Calculated properties

compound	symmetry	system	functional	remark	result	lab value
uvarovite (Ca3Cr2Si3O12)	-	-	PBE+D3	in its own antiferromagnetic order	net magnetic moment 0.00 μB/atom	-
rutile SnO2	-	-	HSE06+D3	-	bulk modulus 222 GPa	bulk modulus = 205 GPa
L12 LaPd3	Pm-3m	-	HSE06	-	formation energy -0.97 eV/atom	-
rock salt EuSe	Fm-3m	-	vdW-DF3-opt2	-	isotropic shear modulus 35.0 GPa; isotropic Young's modulus 85.0 GPa; isotropic Poisson's ratio 0.214; elastic constant C11 135 GPa; elastic constant C12 6.7 GPa; elastic constant C13 6.7 GPa	C11 = 116 GPa (cubic, 77 K), C12 = 12 GPa (cubic, 77 K)
hexagonal La2O3	P-3m1	-	vdW-DF-cx	-	volume 16.0 Å³/atom	La2O3 (Ia-3): volume = 18.62 Å³/atom (diffraction)
rock salt BaS	-	-	optB86b-vdW	-	volume 32.2 Å³/atom	volume = 32.58 Å³/atom (diffraction)
Heusler Pd2TiSn	Fm-3m	-	vdW-DF3-opt2	-	formation energy -0.61 eV/atom	-
TlTaS3 (thallium tantalum sulfide)	Pnma	-	revTPSS	-	calculated band gap 0.41 eV	optical gap = 0.78 eV (at an unstated temperature)
C40 VSi2	P6422	-	r2SCAN	-	cohesive energy 5.13 eV per atom	-
ottemannite Sn2S3	-	-	HSE06	-	formation energy -0.42 eV/atom	formation enthalpy = -263.59 kJ/mol (298 K)
theta-CuAl2	I4/mcm	-	r2SCAN	-	elastic constant C33 219 GPa; elastic constant C44 27.1 GPa; elastic constant C66 49.9 GPa	-
Eu2ZnGe2OS6	P-421m	-	PBE	-	lattice constant a 9.444 Å; lattice constant c 6.173 Å	a = 9.397, c = 6.159 Å (powder XRD)
LiOH	P4/nmm	-	r2SCAN	-	lattice constant a 3.521 Å; lattice constant c 4.282 Å	a = 3.55, c = 4.35 Å (tetragonal)
orthorhombic Cr3C2	-	-	optB86b-vdW	-	bulk modulus 333 GPa	bulk modulus = 292 GPa (powder, synchrotron XRD in a diamond anvil cell to 44.5 GPa)
rhombohedral GaF3	-	-	LDA	-	formation energy -2.85 eV/atom	formation enthalpy = -1164 kJ/mol
Ca3Al2Si3O12	Ia-3d	-	LDA	-	electronic permittivity 3.27	-
KBO2	R-3c	-	r2SCAN+rVV10	-	volume 13.8 Å³/atom	volume = 14.37 Å³/atom (diffraction)
3C-SiC	F-43m	-	revPBE	-	bulk modulus 207 GPa	bulk modulus = 227 GPa (3C, Raman)
rutile ZnF2	-	-	vdW-DF2	without LO-TO splitting	highest zone-center phonon frequency 477 cm-1	highest zone-centre phonon = 522 cm⁻¹ (polarized Raman scattering at room temperature)
KH (potassium hydride)	Fm-3m	-	HSE06+D3	-	calculated band gap 4.53 eV	-
herzenbergite (SnS)	-	-	rev-vdW-DF2	-	lattice constant a 11.291 Å; lattice constant b 4.018 Å; lattice constant c 4.341 Å	a = 3.98, b = 4.33, c = 11.18 Å (orthorhombic layered, on the paper's own axes)
alpha-MnS	-	-	LDA	-	net magnetic moment 1.79 μB/atom	-
EuVO4	I41/amd	-	r2SCAN+rVV10	-	spin moment of Eu 5.92 μB	-
DyCuGe (dysprosium copper germanide)	P6_3mc	-	HSEsol	-	formation energy -0.81 eV/atom	-
LiClO4	Pnma	-	PET-MAD (a learned potential that was trained on r2SCAN), at its own relaxed structure and not DFT's	-	volume 11.7 Å³/atom	volume = 11.91 Å³/atom (173 K, diffraction)
α-CaF2	-	-	vdW-DF-cx	-	lattice constant a 5.444 Å	a = 5.464 Å (cubic)
marcasite FeTe2	Pnnm	on the r2SCAN structure	r2SCAN0	-	calculated least direct gap 2.32 eV	-
AlB2-type YB2	P6/mmm	-	revPBE	-	volume 12.3 Å³/atom	volume = 11.98 Å³/atom (diffraction)
filled skutterudite CeFe4P12	Im-3	-	HSE06	-	volume 13.6 Å³/atom	-
intermetallic LaIr3	R-3m	-	r2SCAN+rVV10	-	cohesive energy 7.31 eV per atom	-
cubic FeV2O4	-	-	rVV10	-	isotropic shear modulus 40.5 GPa; isotropic Young's modulus 113 GPa; isotropic Poisson's ratio 0.397; elastic constant C11 222 GPa; elastic constant C12 164 GPa; elastic constant C13 164 GPa	-
Sr4V2O4(Se2O5)(SeO3)4	Fdd2	-	optB86b-vdW	-	calculated band gap 2.65 eV	band gap = 2.66 eV (powder, UV-vis diffuse reflectance)